At the GGA-PBEsol level, trigonal ordered Hg0.5Zn0.5Te (P3m1) shows a mean atomic volume of 31 A^3/atom.
At the PET-OMat-S (machine-learned potential) level, RuNiGe4 (R-3m) shows a mean atomic volume of 17 A^3/atom.
According to GGA-PBEsol, RbNiCl3 (P63/mmc) (-1% biaxial strain in the (0001) plane) has a mean atomic volume of 23 A^3/atom. As measured, unstrained RbNiCl3 (P63/mmc) has a volume of 24.74 Å³/atom (diffraction).
According to r²SCAN, monoclinic ordered GeS0.5Te0.5 (Cm) (2 GPa) has a mean atomic volume of 23 A^3/atom.